Mn2ZnS3 [C2/c]
functional: HSE03
remark: not the ground state
magnetic moment per atom: 1.67 Bohr magnetons per atom

ScPb2NbO6 [P4/mmm]
functional: HSE06 hybrid DFT
computed VBM–CBM gap: 2.40 eV
experiment: ScPb2NbO6 (alloy, Pm-3m): band gap = 3.2 eV (optical absorption edge)

ordered Sn₀.₂₅Ge₀.₇₅Te [Cmmm, No. 65]
functional: DFT (PBEsol)
remark: doubtful: it includes the strain energy of another functional's geometry
ΔH_f: -0.12 eV/atom

Sc3InN4 [Pm-3m]
functional: DFT-LDA
theoretical density: 5.620 g/cm^3
mean NN distance: 2.243 Å
cell length a: 4.487 Å
In-site bond length averaged over the 6 nearest neighbours: 2.243 Å

cubic spinel ZnIn₂S₄
functional: PET-OMat-S (machine-learned potential)
bulk elastic modulus: 66 GPa

WMoS2Te2 [P3m1]
functional: HSE06 hybrid DFT
computed minimum direct band gap: 1.819 eV

ordered Sb₂S₁.₅Se₁.₅ [P2₁/m, No. 11], +0.5% biaxial strain in the (001) plane
functional: PET-MAD-S 1.6+D3(BJ) (machine-learned potential)
average volume per atom: 26.3 A^3/atom

beta-Ga2Se3 [Cc], -1% biaxial strain in the (100) plane
functional: PET-MAD-S 1.6 (machine-learned potential)
average volume per atom: 24.8 A^3/atom
experiment: unstrained Ga2Se3 (Cc): volume = 24.56 Å³/atom (diffraction)

HfVO₄ [Pmc2₁, No. 26], -0.5% uniaxial strain along [001]
functional: MACE-MPA-0 (machine-learned potential)
elastic strain energy: 0.083 meV atom⁻¹
axial stress under uniaxial loading (tensile positive): -0.282 GPa

Mg₃Cu₃As₄ [P-43m, No. 215]
functional: DFT (PBEsol)
cell length a: 5.800 Å
theoretical density: 4.795 g/cm^3
mean NN distance: 2.487 Å

Ni₃Sb₂PBr [C2, No. 5]
functional: DFT (PBEsol)
shortest center-to-vertex distance in the Br coordination polyhedron: 2.346 Å
longest Br–neighbour distance in the first coordination sphere: 2.416 Å

zinc-blende ZnS [F-43m], +0.75% biaxial strain in the (110) plane
functional: PET-OMat-S (machine-learned potential)
elastic strain energy: 0.980 meV atom⁻¹
average in-plane stress (σ_xx + σ_yy)/2 (tensile > 0): 1.016 GPa

Mg3CdO4 [Pm-3m], +2% biaxial strain in the (001) plane
functional: DFT (PBE)
electron effective mass: 0.24 m_e

ordered Sn₀.₆₂₅Ge₀.₃₇₅ [P-43m, No. 215]
functional: DFT (PBEsol)
average volume per atom: 30.2 A^3/atom

Cd₇S₄Se₃ [R3m, No. 160]
functional: Stillinger-Weber (force field)
average volume per atom: 26.0 A^3/atom

WMo₂VS₈ [P3m1, No. 156], +3% biaxial strain in the (0001) plane
functional: r2SCAN meta-GGA
density of states within about 0.4 eV of the Fermi energy: 0.110 states/eV per atom
DOS spin polarization near E_F: -27.92 %
largest atomic spin magnetic moment: 0.971 Bohr magnetons

LuScSi₂O₇ [C2/c, No. 15]
functional: DFT (PBEsol)
m_h* (harmonic average over directions): 2.912 m_e

Co3Al2GeO8 [Imm2]
functional: HSE06 hybrid DFT
magnetic moment per atom: 0.21 Bohr magnetons per atom

WP₂ [Pa-3, No. 205]
functional: DFT (PBEsol)
ΔH_f: 0.35 eV/atom

SnSiO4 [Pmn21], -1% biaxial strain in the (001) plane
functional: DFT (PBE)
longest O–neighbour distance in the first coordination sphere: 2.102 Å
out-of-plane strain ε_⊥ for the (001) orientation: 1.076 %

wurtzite ZnO
functional: DFT (PBEsol)
remark: without LO-TO splitting
maximum zone-center phonon frequency (no LO-TO splitting): 530 1/cm
experiment: highest zone-centre phonon = 552 cm⁻¹ (the silent B1 mode, at 10 K, by inelastic neutron scattering, on a single crystal)

SrPd₂Ge₂ [I4/mmm, No. 139], at 8 GPa
functional: WC
computed VBM–CBM gap: 0.00 eV
experiment: SrPd2Ge2 (ThCr2Si2 type, I4/mmm) at ambient pressure: band gap = 0 eV (a metal, no gap)

ScYAlN₃ [I4mm, No. 107]
functional: DFT (PBEsol)
ΔH_f: -1.56 eV/atom

TiNbVN3 [P3m1], -1.6% biaxial strain in the (11-20) plane
functional: DFT (PBE)
average volume per atom: 9.6 A^3/atom